Simulation summary

Au2CuInSn4 (P2/m), uniaxial strain ∥ [100]: +1.5% by r2SCAN => cell volume per atom 23.7 A^3/atom
HgBi2 (Fmmm) by PBE => heat of formation 0.07 eV atom⁻¹
alpha-GeS by rSCAN => hole eff. mass (directional harmonic avg.) 0.540 mₑ [experiment: hole mass 1.59 m_e (orthorhombic layered, along b, 77 K, ARPES)]
ordered Hf0.25Zr0.75S2 (I-42m) by PBE => CBM effective mass 0.28 mₑ
WMoN (P2/m), +4.5% shear strain between [010] and [100] by r2SCAN => mean density of states in a window of roughly ±0.2 eV centred on EF 0.545 states/eV per atom, energy relative to the unstrained structure 7.637 meV atom⁻¹, shearing stress 4.539 GPa
MnFe5Ni6 (P4/mmm), under biaxial strain of -3% in the (001) plane by PBEsol => magnetization M 1.33 μB/atom
SiO2 (C2/c), +3% uniaxial strain along [001] by PET-MAD-S 1.6+D3(BJ) (machine-learned potential) => cell volume per atom 14.1 A^3/atom [experiment: unstrained SiO2 (C2/c): volume 17.22 Å³/atom (diffraction)]
Hf4CN3 (Pm-3m) by r2SCAN => mean density of states in a window of roughly ±0.2 eV centred on EF 0.248 states/eV per atom, polycrystalline shear modulus in the Voigt-Reuss-Hill approximation 185.8 GPa, Hill-averaged Young's modulus 457.4 GPa, C11 597.3 GPa, C12 126.5 GPa, C44 158.5 GPa
Cu2InAlS4 (P-3m1) by HSE06 => computed bandgap 2.24 eV
Ti2N2O (Cmc2_1), uniaxial strain ∥ [100]: +2% by GLLB-SC (remark: doubtful) => hole eff. mass (directional harmonic avg.) 2.352 mₑ
α-MgCl2 by PET-OMat-S+D3(BJ) (machine-learned potential) => cell volume per atom 22.0 A^3/atom [experiment: volume 21.88 Å³/atom (diffraction)]
WTeSe, two-dimensional crystal by LDA (remark: doubtful) => VBM depth below vacuum 4.88 eV
InAlAsSb (R3m), cell parameters taken from GaAlAsSb by PBE+D3 => mean density of states in a window of roughly ±0.2 eV centred on EF 0.046 states/eV per atom
C, two-dimensional crystal, uniaxial strain εyy = -2%, y in-plane and ⊥ shortest lattice vector by LCBOP (force field) (remark: without LO-TO splitting) => maximum zone-center phonon frequency (no LO-TO splitting) 1632 cm⁻¹
InNbS3, sheet, -0.75% biaxial strain in its plane by LDA (remark: doubtful) => mean density of states in a window of roughly ±0.2 eV centred on EF 0.373 states/eV per atom
BaSrRu2O6 (P4/mmm) by r2SCAN (remark: doubtful) => largest atomic spin magnetic moment 1.457 μ_B
α-Si3N4, under biaxial strain of +1.5% in the (0001) plane by PBEsol => CBM effective mass 0.72 mₑ [experiment: Si3N4 (amorphous): electron mass 0.5 m_e (film, approximate value)]
Ga8Te2Se3S3 (P3m1) by PBE+D3(BJ) (remark: doubtful: the gap is so narrow that the bands may be inverted) => CBM effective mass 0.12 mₑ
ordered ZnSe0.8Te0.2 (I-4m2) by PBEsol => computed bandgap 0.99 eV
In2Ga3Al3N8 (Pm), under biaxial strain of -3% in the (001) plane by PBEsol => computed bandgap 0.87 eV
beta-NiZn (Pm-3m) by PBE => mean density of states in a window of roughly ±0.2 eV centred on EF 0.596 states/eV per atom, E − E(P4/mmm) 14.22 meV atom⁻¹
Ge2STe (Cm), -3% biaxial strain in the (100) plane by HSE06@PBE => computed bandgap 0.21 eV
CsHgAs3O6 (R3) by PBEsol => heat of formation -1.18 eV atom⁻¹
Mg2GaAl3O8 (Cm), uniaxial strain ∥ [010]: +0.75% by PBE0@PBE => computed min. direct gap 5.825 eV
Cu2HgSiTe4 (Aem2) by WC (remark: doubtful: it includes the strain energy of another functional's geometry) => total energy with respect to the I-42m-ordered phase 21.92 meV atom⁻¹
InVO3 (Pnma) by PBEsol => density 6.665 g cm⁻³, mean nearest-neighbor separation 2.020 angstrom, lattice constant a 5.343 angstrom, b 7.641 angstrom, lattice parameter c 5.217 angstrom, mean V-site bond distance (CN = 6) 1.995 angstrom
MnFe6Pt2Pd (P4mm) by PBEsol => cell volume per atom 12.3 A^3/atom
zeta-FeZn13 by r²SCAN+rVV10 => mean density of states in a window of roughly ±0.4 eV centred on EF 0.285 states/eV per atom
CaLa2Cu2O6 (I4/mmm) by PBE => heat of formation -2.35 eV atom⁻¹
CdSnO2 (P4/nmm), cell parameters taken from MgSnO2 by LDA => mean density of states in a window of roughly ±0.2 eV centred on EF 0.193 states/eV per atom
NbWAsP3 (Cm) by rev-vdW-DF2 => mean density of states in a window of roughly ±0.2 eV centred on EF 0.435 states/eV per atom
trigonal Se, under biaxial strain of +1.6% in the (10-10) plane by LDA => computed min. direct gap 0.249 eV [experiment: unstrained Se (P3221): smallest direct gap 1.95 eV (at an unstated temperature)]